TiTaSi2 in R-3m by DFT (PBE) => elastic Debye temperature θD 336.9 K
In3Ga2N4As in Imm2, #44 by GFN1-xTB (tight binding) => elastic Debye temperature θD 243.3 K
B2 CoTi in Pm-3m by r2SCAN+rVV10 => elastic Debye temperature θD 516.5 K; vs experiment: Debye temperature 400 K (from elastic constants, quoted from Siethoff)
In3PAs2 in Imm2, #44 by DFT (PBE) (remark: doubtful) => elastic Debye temperature θD 246.5 K
CdZn3O4 in Amm2, #38 by DFT (PBE) => elastic Debye temperature θD 329.9 K
Na2Sn2O3 in R-3m, #166 by DFT (PBE) => elastic Debye temperature θD 287.1 K
face-centered cubic beryllium by PET-OMAD-S (machine-learned potential) => elastic Debye temperature θD 1269 K; vs experiment: Be (P63/mmc): Debye temperature 1000 K (calorimetric, specific heat)
HfNbO4 in Cmmm by SevenNet-0 (machine-learned potential) => elastic Debye temperature θD 416.0 K
2H-gallium phosphide by DFT (PBE) => elastic Debye temperature θD 424.0 K; vs experiment: GaP (F-43m): Debye temperature 436 K (calorimetric, low-temperature limit)
Ga4AlP5 in Cm, #8 by GFN1-xTB (tight binding) => elastic Debye temperature θD 396.7 K
InBPAs in Pmm2 by PET-OMAD-S (machine-learned potential) => elastic Debye temperature θD 349.4 K
LaSc2S4Cl in P4/mmm, #123 by DFT (PBEsol) => elastic Debye temperature θD 259.6 K
In5AlAs6 in Cm, #8 by MACE-MPA-0 (machine-learned potential) => elastic Debye temperature θD 227.9 K
AlB2-type vanadium diboride in P6/mmm, #191 by r2SCAN meta-GGA => elastic Debye temperature θD 1165 K; vs experiment: Debye temperature 693 K (calorimetric, low temperature, acoustic modes only convention, low-temperature heat capacity)
TiMoRu2 in P4/mmm, #123 by DFT (PBE) => elastic Debye temperature θD 443.1 K
SiGe in P3m1, #156 by DFT (PBE) => elastic Debye temperature θD 445.9 K
CdTe in P63/mmc by PET-MAD-S 1.6 (machine-learned potential) => elastic Debye temperature θD 90.72 K; vs experiment: CdTe (sphalerite, F-43m): Debye temperature 158 K (best fit to thermal property data)
Ga3ScO6 in R3, #146, lattice parameters set to Ga3AlO6 values by DFT (PBE) => elastic Debye temperature θD 622.0 K
In2GaAs3 in Cm by MACE-MPA-0 (machine-learned potential) => elastic Debye temperature θD 238.4 K
bcc Fe in Im-3m by DFT (PBE) => elastic Debye temperature θD 475.9 K; vs experiment: Debye temperature 453 K (calorimetric, heat capacity Debye fit)
rock-salt hafnium nitride in Fm-3m, #225 by DFT (PBEsol) => elastic Debye temperature θD 515.5 K; vs experiment: Debye temperature 421 K (B1, calorimetric, computed per mole of metal atoms only, low-temperature specific heat)
TaSi5Ge6 in C2, #5 by GFN1-xTB (tight binding) => elastic Debye temperature θD 266.9 K
TaCu in R-3m, #166 by PET-OMat-S (machine-learned potential) => elastic Debye temperature θD 198.6 K
YSc2N3 in P-3m1, #164 by r2SCAN meta-GGA => elastic Debye temperature θD 776.9 K
Ga2PAs in P3m1, #156 by r2SCAN meta-GGA => elastic Debye temperature θD 395.1 K
NaMoSO in R3m, #160 by DFT (PBEsol) => elastic Debye temperature θD 458.6 K
In2GaAlO6 in P-6m2, #187 by DFT (PBEsol) => elastic Debye temperature θD 543.2 K
Ga4Al4N7P in Cm, #8 by MACE-MPA-0+D3(BJ) (machine-learned potential) => elastic Debye temperature θD 614.5 K
Al4P2AsSb in Cm, #8 by GFN1-xTB (tight binding) => elastic Debye temperature θD 339.1 K
NaCu3S2 in C2/m, #12 by DFT (PBEsol) => elastic Debye temperature θD 252.7 K
MgCd2ZnSe4 in R3m, #160 by DFT (PBEsol) => elastic Debye temperature θD 209.1 K
ruthenium diphosphide (RuP2) in Pnnm, #58, lattice parameters set to RuAs2 values by r2SCAN+rVV10 => elastic Debye temperature θD 576.8 K